DFT results

CSe2TaV (P3m1) / r2SCAN+rVV10 / D(E) averaged from about 0.2 eV below to about 0.2 eV above E_F 0.230 states/eV per atom
In3Sc4Se (Cmmm) / r2SCAN / crystal density 5.230 g/cm3 / mean nearest-neighbour (NN) spacing 2.806 Å / length of lattice vector a 9.362 Å / lattice constant b 11.58 Å / c-axis length 3.534 Å / mean bond length between the Se site and its 6 nearest neighbours 2.712 Å
AlC2STi4 (P-6m2) / PET-OMAD-S (machine-learned potential) / K_0 148 GPa
FrKNaSb (P-3m1) / PET-MAD-S 1.6+D3(BJ) (machine-learned potential) / volume 42.3 Å³ per atom
AuCNO (Pm) / MGGAC / median photon energy of the optical transitions 4.674 eV
LaNbO6Zr (P-31c) / PBEsol / K_0 139 GPa
Sc2SSe2 (R3m) / rev-vdW-DF2 / m_e* 0.66 m₀
Cd3PbSeTe3 (Pmm2), under biaxial strain of +0.5% in the (001) plane / PBEsol / strain-induced change in total energy 0.116 meV per atom / mean biaxial stress (tension positive) 0.144 GPa
AgLi2Sb (Amm2) / PBEsol / crystal density 4.275 g/cm3 / mean nearest-neighbour (NN) spacing 2.680 Å / length of lattice vector a 4.770 Å / lattice constant b 5.153 Å / c-axis length 7.696 Å / mean distance between the Li site and its first-shell neighbors 3.114 Å
CrTa2Zn (P4/mmm) / r2SCAN / second-order elastic constant C13 154.2 GPa / second-order elastic constant C33 249.0 GPa / second-order elastic constant C44 70.42 GPa / ν_H 0.333 / longitudinal acoustic velocity (polycrystalline average) 4.781 km s⁻¹ / shear sound speed (polycrystalline) 2.395 km s⁻¹
Rh2Ta (Cmmm), (100) plane strained biaxially by +1.5%, remaining dimensions unchanged / r2SCAN (remark: doubtful) / strain-induced change in total energy 11.73 meV per atom
MoS2Se2Ti (P3m1) / PBEsol+DMFT / maximum long-time d-shell magnetic moment in the paramagnetic phase 0.050 Bohr magnetons / highest instantaneous on-site magnetic moment of the d electrons 1.754 Bohr magnetons / quasiparticle mass enhancement 1/Z 1.097
La3Rh2InGa2 (Amm2) / BEEF-vdW / enthalpy of formation -0.68 eV atom⁻¹
S2Se4TaTi2 (Cm), under biaxial strain of -0.5% in the (001) plane / r2SCAN+D3(BJ) / D(E) averaged from about 0.2 eV below to about 0.2 eV above E_F 0.412 states/eV per atom / strain-induced change in total energy 0.561 meV per atom / mean biaxial stress (tension positive) -0.848 GPa
Ag2LiSbSe4 (P-42m) / DD-r2SCANH / calculated minimum direct energy gap 2.195 eV
Nb3Sb2 (R-3m) / r2SCAN / volume 21.4 Å³ per atom
TiCu3 (Pm-3m), on the lattice of TiPd3 / HSE06 (remark: doubtful) / second-order elastic constant C11 44.89 GPa / second-order elastic constant C12 88.42 GPa / second-order elastic constant C44 -50.12 GPa
CrHf2N4Ti (Pmm2), (100) plane strained biaxially by +1.6%, remaining dimensions unchanged / LDA / net spin moment 0.24 μ_B/atom
ferrous oxide (FeO) (I4/mmm) / r2SCAN (remark: not the ground state) / shear sound speed (polycrystalline) 3.392 km s⁻¹ / Debye temperature Θ_D from the average sound velocity 527.3 K [observed: FeO (Fm-3m): Debye temperature 493 K (298 K, from elastic constants); FeO (rock salt, Fm-3m): transverse speed of sound 3.06 km/s (polycrystal)]
In2PbCl2Br2 (C2/m), +2.4% biaxial strain in the (001) plane, other dimensions held / rVV10 / m_e* 0.50 m₀
GaMgZn (I4mm) / HSE06 (remark: doubtful: it includes the strain energy of another functional's geometry) / enthalpy of formation -0.02 eV atom⁻¹
Cu3Fe2Co (Pm), at 6 GPa / mTASK / net spin moment 1.28 μ_B/atom
Cd3Se3Te2Zn2 (R3m), P = 4 GPa / r2SCAN / volume 22.1 Å³ per atom
kesterite copper zinc tin sulfide, P = 16 GPa / r2SCAN0 / calculated bandgap 2.80 eV
CoHfMnPt (Pmmm) / BLYP / D(E) averaged from about 0.2 eV below to about 0.2 eV above E_F 0.563 states/eV per atom / mean Fermi velocity ⟨v_F⟩ 3.600 10⁵ m/s / near-E_F spin polarization -83.70 % / max. atomic spin moment m_s 3.364 Bohr magnetons
BaCl6Ni (R-3m), P = 4 GPa / PBEsol / volume 21.0 Å³ per atom
AsBaO6Sb (P312) / HSE06 (remark: doubtful: it includes the strain energy of another functional's geometry) / enthalpy of formation -1.90 eV atom⁻¹
barium hexaboride (BaB6) (Pm-3m) / revPBE0 / calculated bandgap 1.17 eV
dolomite C2CaMgO6, uniaxial strain ε = +0.8% along [11-20] / PET-OMAD-S (machine-learned potential) / strain-induced change in total energy 0.317 meV per atom / uniaxial stress σ (positive in tension) 1.157 GPa
cooperite (platinum monosulfide), (001) plane strained biaxially by +1.5%, remaining dimensions unchanged / rSCAN (remark: doubtful) / hole effective mass m_h* harmonically averaged over directions 0.497 m₀
Co2FeGa3 (P4/mmm) / LDA / D(E) averaged from about 0.2 eV below to about 0.2 eV above E_F 0.662 states/eV per atom / max. atomic spin moment m_s 0.004 Bohr magnetons
ferrous bromide (FeBr2) (C2/m) / optB86b-vdW (remark: not the ground state) / net spin moment 0.00 μ_B/atom [observed: FeBr2 (P-3m1): saturation moment per atom 1.416 μB (in a saturating field, 4.2 K, magnetization above the metamagnetic transition at 3.15 T)]